First-principles data

formula & space group & case & theory & result & measured \\
\hline
SnSTe & P3m1 & two-dimensional structure, number of layers: 2 & LDA & work function 5.02 eV & - \\
Sn$_{2}$GeSi & P3m1 & (11-20) facet, 8.4 Å layer with hydrogen surface passivation & r2SCAN & ionization potential 4.68 eV & - \\
Li$_{5}$Al$_{4}$ & P-3m1 & - & PBE+D3(BJ) & density of states within about 0.2 eV of the Fermi level 0.146 states/eV per atom & - \\
monoclinic indium(II) selenide & - & two-dimensional structure, 1L & PBE+D3(BJ) & electron affinity 3.70 eV & InSe (layered, R3m): electron affinity = 4.45 eV (few layers) \\
digallium pentatelluride & I4/m & point defect V$_{\mathrm{Te}}^{0}$ (3-fold site), in the tellurium-rich limit, using a cell of 28 atoms & PBEsol & formation energy 1.90 eV & - \\
In$_{2}$AlGaSn$_{8}$P$_{4}$ & P-6m2 & - & LAK & density of states within about 0.4 eV of the Fermi level 0.400 states/eV per atom & - \\
tungsten(VI) sulfide & Pm-3m & point defect Mo$_{\mathrm{W}}$, 1 out of 8 & r2SCAN & substitution energy 0.09 eV & - \\
GaAl$_{3}$N$_{4}$ & Cm & - & PBEsol & shortest distance between two atoms 1.885 Å & - \\
BiSbBr$_{6}$ & R3 & - & PBE+D3(BJ) & volume 34.5 Å³/atom & - \\
B3 aluminum monophosphide & - & - & PBEsol & mean electronic relative permittivity 8.321; long-wavelength refractive index (mean over directions) 2.885; birefringence (extraordinary less ordinary index) 0.000 & electronic permittivity = 7.56, refractive index = 3 (zincblende, 298 K) \\
Nb$_{6}$BC$_{3}$ & Amm2 & - & r2SCAN & mean distance from C to its nearest neighbour 2.290 Å & - \\
Bi4TeSe2 & C2/m & - & PBE+D3(BJ) & energy of mixing from Bi4Te3 and Bi4Se3 in the R-3m structure 13.34 meV/atom & - \\
LiGaAsI & R3m & - & PBE & formation energy -0.68 eV/atom & - \\
wurtzite gallium monophosphide & - & (10-10) facet, thickness t = 13.2 Å & HSE06@PBE & theoretical smallest direct gap 2.206 eV & GaP (P63mc): band gap = 2.19 eV (nanostructure, film, 10 K, photoluminescence excitation) \\
LaBiAl$_{2}$O$_{6}$ & I-42m & (100) facet, thickness t = 8.1 Å & LDA & theoretical smallest direct gap 2.227 eV & - \\
Li$_{2}$FeNiO$_{4}$ & I-4m2 & (100) facet, thickness t = 5.9 Å & LDA & surface energy 0.83 J/m2 & - \\